Calculations on tetragonal HfSnSi2O8 [I-4m2] ((001) in-plane biaxial strain of -1.5%) with GGA-PBEsol yield a volume of 10.5 Å^3/atom.
Calculations on CdZnSe2 [P3m1] with PET-MAD-S 1.6 (machine-learned potential) yield a volume of 25.7 Å^3/atom.
With MACE-MPA-0 (machine-learned potential), we obtain for tetragonal RuFeSi2 [P4/mmm] (under an applied pressure of 6 GPa) a volume of 11.3 Å^3/atom.
Calculations on rhombohedral In4GaSb5 [R3m] with PET-MAD-S 1.6 (machine-learned potential) yield a volume of 33.8 Å^3/atom.
Calculations on Na2Nb3S6Te [P-62m] with GGA-PBEsol yield a volume of 20.3 Å^3/atom.
With PET-OMAD-S (machine-learned potential), we obtain for C15 LaNi2 ((001) in-plane biaxial strain of -3%) a volume of 15.5 Å^3/atom. In experiments on unstrained LaNi2 (Fd-3m), the volume is 15.86 Å³/atom (diffraction).
Calculations on monoclinic GeSb2S2Te2 [Cm] (under an applied pressure of 1 GPa) with LDA yield a volume of 26.8 Å^3/atom.
With GGA-PBE, we obtain for monoclinic Ge3SiO8 [P2/m] (under uniaxial strain of -0.8% in the [001] direction) a volume of 9.3 Å^3/atom.